At the SevenNet-l3i5+D3(BJ) (machine-learned potential) level, hexagonal BiTeCl in #186 shows a formation energy of -0.64 eV per atom. Measurements on it find a formation enthalpy of -165 kJ/mol (give or take 0.023, at 298 K, from vapour pressures).
According to PET-MAD-S 1.6+D3(BJ) (machine-learned potential), a free-standing 2D crystal of orthorhombic Mo<sub>2</sub>Se<sub>3</sub>Te in #26 (1-layer slab) has a formation energy of -0.54 eV per atom.
At the SevenNet-0 (machine-learned potential) level, rhombohedral Al<sub>2</sub>NP in #166 shows a formation energy of -0.53 eV per atom.
At the MACE-MPA-0 (machine-learned potential) level, orthorhombic ZnCdIn<sub>2</sub>Al<sub>2</sub>O<sub>8</sub> in #44 shows a formation energy of -2.10 eV per atom.
According to LDA, trigonal magnesium cadmium telluride (MgCd<sub>2</sub>Te<sub>3</sub>) in #156 (remark: doubtful: it includes the strain energy of another functional's geometry) has a formation energy of -0.45 eV per atom.
According to PBE, La2YScO6 in Cm (remark: doubtful: it includes the strain energy of another functional's geometry) has a formation energy of -3.30 eV per atom.
At the LAK level, orthorhombic titanium oxide (TiO<sub>2</sub>) in #62 (remark: doubtful: it includes the strain energy of another functional's geometry) shows a formation energy of -3.34 eV per atom. In the lab, TiO2 (phase not stated) shows a formation enthalpy of -218 kcal/mol (291 K, crystalline).
At the PBE level, monoclinic Al<sub>5</sub>InAs<sub>5</sub>P in #8 (remark: doubtful: it includes the strain energy of another functional's geometry) shows a formation energy of -0.47 eV per atom.